[DFT (r2SCAN)] Bi8Pb4TlNi4 (space group Pm, No. 6): calculated E_gap = 0.00 eV
[DFT (PBEsol)] Ba3Fe2TeO9 (space group P63/mmc): calculated E_gap = 0.44 eV
[hybrid DFT (HSE06)] LiNa3Si3B9 (space group R-3m, No. 166): calculated E_gap = 1.92 eV
[hybrid DFT (HSE06)] AuCs2F (space group Pnma, No. 62): calculated E_gap = 3.39 eV
[hybrid DFT (HSE06)] Si (space group C2/m, No. 12): calculated E_gap = 0.44 eV; vs observed: Si (diamond cubic, Fd-3m): band gap = 1.12 eV (300 K, absorptance spectroscopy with Tauc analysis)
[HSE06+D3] B2SeS (space group R3m, No. 160): calculated E_gap = 2.59 eV
[hybrid DFT (HSE06)] claudetite II (As2O3) (space group P21/c): calculated E_gap = 5.15 eV; vs observed: band gap = 4.0 eV (monoclinic)
[DD-r2SCANH with spin-orbit coupling] ZnMg3O4 (space group Pm-3m, No. 221): calculated E_gap = 5.86 eV
[DFT (r2SCAN)] Ga4BaO7 (space group P-31c, No. 163): calculated E_gap = 3.84 eV
[hybrid DFT (HSE06)] Sc2Te3 (space group Fddd): calculated E_gap = 0.60 eV
[r2SCAN+rVV10] AgLaOS (space group P4/nmm, No. 129): calculated E_gap = 1.77 eV
[DFT (r2SCAN)] Ir6In2SnB3 (space group P-62m), no spin: calculated E_gap = 0.00 eV